Calculated properties

| formula | space group | system | theory | remark | result | experiment |
|---|---|---|---|---|---|---|
| Ti3Te4 | R-3m, #166 | - | rVV10 | - | net spin moment 0.47 μ_B/atom | - |
| SbInF6 | R-3, #148 | - | SCAN+rVV10 | - | average volume per atom 15.0 Å^3/atom | - |
| BaRuZnGe2 | I-4m2, #119 | - | r2SCAN-L | - | average volume per atom 22.0 Å^3/atom | - |
| In2Ga2P3Sb | R3m | - | SG4 | - | DOS within ~0.2 eV of E_F 0.031 states/eV per atom | - |
| Ca2TeCl2 | P-3m1, #164 | with the lattice vectors of Sr2TeCl2 | HSEsol | - | computed direct gap E_g,dir 3.519 eV | - |
| YGe2TaO8 | I-4m2, #119 | - | vdW-DF-cx | - | computed direct gap E_g,dir 3.468 eV | - |
| LiZnH3 | R-3c, #167 | - | HSE | - | average volume per atom 9.6 Å^3/atom | - |
| TiW | Amm2, #38 | - | HSEsol | - | computed band gap E_g 0.00 eV | - |
| NbP | Cmcm, #63 | - | r2SCAN+SOC | - | average volume per atom 15.5 Å^3/atom | - |
| Zr5Zn | P-62m, #189 | +2.25% shear deformation between [1-100] and [11-20] | HISS | - | DOS within ~0.2 eV of E_F 0.497 states/eV per atom; energy difference ΔE with respect to the unstrained lattice 2.027 meV atom⁻¹; tangential stress 1.302 GPa | - |
| cubic BP | - | +3% shear deformation between [110] and [001] | HSE | - | average nearest-neighbor distance 1.941 Å; minimum first-shell distance around B 1.941 Å; distance from B to its farthest first-shell neighbor 1.978 Å | - |
| PbSn2ZnSe2S2 | Cm, #8 | - | PBEsol0+SOC | - | computed band gap E_g 1.65 eV | - |
| In2LuAlS6 | R3, #146 | - | GGA-PBEsol | - | static dielectric constant ε_0 19.0 | - |
| CdAsP | C2, #5 | - | PET-MAD-S 1.6 (machine-learned potential) | - | bulk modulus 42 GPa | - |
| Pd6CuAu2Zn3 | Cmmm, #65 | under 10 GPa | PET-OMat-S (machine-learned potential) | without LO-TO splitting | highest Γ-point phonon frequency 238 cm⁻¹ | - |
| defect chalcopyrite CdAl2Se4 | I-4 | - | PET-OMat-S (machine-learned potential) | - | average volume per atom 26.8 Å^3/atom | volume = 25.20 Å³/atom (diffraction) |
| CoCN2 | P63/mmc | - | HSE | - | formation energy 0.29 eV per atom | - |
| VTiCN | R3m | - | LDA | - | DOS within ~0.2 eV of E_F 0.425 states/eV per atom; mean carrier speed at the Fermi energy 4.232 10⁵ m/s | - |
| Ti3CrN4 | Pm-3m | - | RPA@PBEsol | doubtful: it includes the strain energy of another functional's geometry | formation energy -1.43 eV per atom | - |
| K3NaW2O8 | P-3m1 | - | GW (G0W0@r2SCAN) | - | computed band gap E_g 7.13 eV | - |
| 1T-HfSe2 | P-3m1 | at 1 GPa | rev-vdW-DF2 | - | average volume per atom 24.1 Å^3/atom | - |
| wurtzite BeTe | - | -1.2% (0001) biaxial strain | PET-MAD-S 1.6 (machine-learned potential) | - | energy difference ΔE with respect to the unstrained lattice 2.798 meV atom⁻¹; mean biaxial stress (tension positive) -1.682 GPa | - |
| TiPtSSe3 | P3m1 | - | rVV10 | - | frequency of the lowest Γ-point optical mode (negative values denote imaginary frequencies) 30.97 cm⁻¹ | - |
| MgCu2SnSe3Te | Cm, #8 | - | r2SCAN+SOC | - | computed direct gap E_g,dir 0.162 eV | - |